Computed values

crystal; symmetry; case; theory; remark; result; experimental value
O4 Sn1 Sr2; Cmce, No. 64; Mn_Sn defect, 1 out of 4; RS-DDH; -; "theoretical widest band gap in the vicinity of the Fermi level 4.675 eV; theoretical occupied-unoccupied gap 4.675 eV; total spin magnetic moment of the cell 3 μB; largest on-site spin moment 2.777 μB"; undoped O4 Sn1 Sr2 (Cmce): optical gap = 4.6 eV (roughly, at an unstated temperature, by optical absorption)
Zn8STe7; R3m; -; HLE16; -; "theoretical widest band gap in the vicinity of the Fermi level 1.742 eV; theoretical occupied-unoccupied gap 1.742 eV"; -
Ga2 Ge1 Mg3 O8; Cm, No. 8; neutral V_Ga defect (site 1 of 2), 28-atom supercell; PBEsol; -; "theoretical widest band gap in the vicinity of the Fermi level 1.931 eV; theoretical occupied-unoccupied gap 0.000 eV"; -
Ag2 O3 Se1; P2₁/c, No. 14; -; r2SCAN; -; "theoretical widest band gap in the vicinity of the Fermi level 2.095 eV; theoretical occupied-unoccupied gap 2.095 eV"; band gap = 3.72 eV (powder, diffuse reflectance)
demicheleite-(Cl) (BiSCl); -; -; evGW@r2SCAN; -; "theoretical widest band gap in the vicinity of the Fermi level 2.968 eV; theoretical occupied-unoccupied gap 2.968 eV"; band gap = 1.89 eV (experimental value quoted from Springer Materials)
tausonite (SrTiO₃); -; -; RS-DDH; -; "theoretical widest band gap in the vicinity of the Fermi level 3.534 eV; theoretical occupied-unoccupied gap 3.534 eV"; band gap = 3.2 eV (powder, photoelectrochemical photocurrent spectrum)
H1 Rb1 S1; R3m, No. 160; -; HSE06; -; "theoretical widest band gap in the vicinity of the Fermi level 4.297 eV; theoretical occupied-unoccupied gap 4.297 eV"; -
C2 O6 Rb1 Tl1; R3̄, No. 148; neutral Tlᵢ defect, 30-atom supercell; N12; doubtful; theoretical widest band gap in the vicinity of the Fermi level 1.330 eV; -
Ge1 Li2 O4 Zn1; Pmn2₁, No. 31; neutral V_Ge defect, 32-atom supercell; DD-r2SCANH; doubtful; theoretical widest band gap in the vicinity of the Fermi level 4.803 eV; -
Cd6ZnS7; F222; Ga substituting for Cd (site 1 of 3), 1 in 12; r2SCAN; -; "theoretical widest band gap in the vicinity of the Fermi level 1.405 eV; theoretical occupied-unoccupied gap 0.000 eV"; -
zinc-blende BeSe; F-43m; Rh substituting for Be, 1 in 27; r2SCAN; -; "theoretical widest band gap in the vicinity of the Fermi level 1.171 eV; theoretical occupied-unoccupied gap 0.688 eV"; undoped BeSe (adamantine, F-43m): band gap = 4.3 eV (300 K)
Cd4 Mg1 O8 Zn3; P3m1, No. 156; neutral V_Zn defect (site 1 of 3), 48-atom supercell; r2SCAN; -; "theoretical widest band gap in the vicinity of the Fermi level 0.217 eV; theoretical occupied-unoccupied gap 0.000 eV"; -
scheelite-type BaMoO4; I41/a; W substituting for Mo, 1 in 4; HSE06; -; "theoretical widest band gap in the vicinity of the Fermi level 5.787 eV; theoretical occupied-unoccupied gap 5.787 eV"; BaMoO4 (I41/a): optical gap = 4.43 eV (at an unstated temperature, by optical absorption, on a single crystal)
Cr1 F6 Li2; P4₂/mnm, No. 136; neutral V_Li defect, 36-atom supercell; HLE16; doubtful; theoretical widest band gap in the vicinity of the Fermi level 2.344 eV; -
S1 Se5 Zn6; Pmm2, No. 25; -; LDA; -; "theoretical widest band gap in the vicinity of the Fermi level 1.034 eV; theoretical occupied-unoccupied gap 1.034 eV"; -
Al2 In1 P3; P3m1, No. 156; Ge_Al defect (site 4 of 4), 1 out of 16; HSE06; doubtful; "theoretical widest band gap in the vicinity of the Fermi level 0.494 eV; total spin magnetic moment of the cell 0.500 μB; largest on-site spin moment 0.079 μB"; -